First-principles data

Compound  Symmetry  Case  experiment  Theory  Result
Sc3InAl2N6  P4mm  -0.8% biaxial strain in the (001) plane  -  GGA-PBE  lattice constant a 3.128 Å; lattice constant c 13.26 Å; density 4.963 g/cm³; mean distance to the nearest neighbour 2.105 Å; shortest distance from N to its first shell of neighbours 2.055 Å; longest distance from N to its first shell of neighbours 2.501 Å
Mg2SSe  R3m  -  -  PET-OMAD-S (machine-learned potential)  volume 24.3 Å³/atom
Ga₃Al₃PAs₅  #156  -  -  PET-OMat-S+D3(BJ) (machine-learned potential)  bulk modulus 72 GPa
CuCl  #216  at the lattice parameters of CuBr  CuCl (F-43m): bulk modulus = 38.1 GPa (powder, high-pressure neutron diffraction)  LDA  bulk modulus 34 GPa